Computed values

Q: What does PET-OMAD-S+D3(BJ) (machine-learned potential) give for antifluorite K2Te?
A: The volume is 41.2 Å³ per atom.
Experimentally, it has a volume of 45.15 Å³/atom (diffraction).

Q: What does DFT (PBE) give for neutral V_W in C4Hf3W [R-3m] (32-atom supercell)?
A: The density of states within about 0.4 eV of the Fermi level is 0.244 states/eV per atom.

Q: What does DFT (PBEsol) give for BiLiPd2(110) surface [Fm-3m] (4.6 Å slab)?
A: The work function is 3.73 eV.

Task: estimate the DFT (PBEsol) result for ordered Hf0.5Ti0.5O2(110) surface [I4_1/amd] (9.5 Å slab).
Answer: calculated smallest direct gap 3.196 eV